Computed values

- orthorhombic Al2W3O12: LAK lattice parameter a 12.606 Å, unit-cell parameter b 9.090 Å, cell parameter along the c axis 9.171 Å
- YCo3B2 [P6/mmm]: revPBE spin moment at the Co site 0.00 μ_B
- xenotime YPO4, single point on the r2SCAN geometry: HSE calculated minimum direct band gap 8.03 eV [experiment: optical gap 8.55 eV (powder, 7 K, exciton peak in VUV luminescence excitation spectrum)]
- LiCaAlF6 [P-31c]: GGA-PBEsol ΔHf -3.6 eV/atom
- C16 Zr2Ni: HSEsol lattice parameter a 6.372 Å, cell parameter along the c axis 5.247 Å [experiment: a = 6.509, c = 5.259 Å (303 K, powder XRD)]
- Sr2SnS3F2 [Pnma]: vdW-DF-cx ΔHf -2.3 eV/atom
- CoF2 [P42/mnm]: PET-OMATPES (a learned potential that was trained on r²SCAN), at its own relaxed structure and not DFT's V/N 11 Å³ per atom [experiment: volume 11.68 Å³/atom (diffraction)]
- 1T-TiSe2: r²SCAN+D4, Reuss's bound, as under hydrostatic pressure compression modulus 27 GPa
- pyrophanite (MnTiO3) [R-3]: r²SCAN+D4 (remark: without LO-TO splitting) highest-frequency Γ mode without LO–TO splitting 671 cm^-1 [experiment: highest zone-centre phonon 684 cm⁻¹ (ilmenite, ceramic, 300 K, Raman spectroscopy)]
- LaFeO3 perovskite [Pnma]: vdW-DF2 spin moment at the Fe site 3.57 μ_B [experiment: ordered moment 4 μB (for Fe, 290 K, neutron powder diffraction)]
- MnGeAs2 [I-42d]: GGA-PBEsol V/N 22 Å³ per atom
- BaMn2Sb2 [I4/mmm]: optB88-vdW V/N 27 Å³ per atom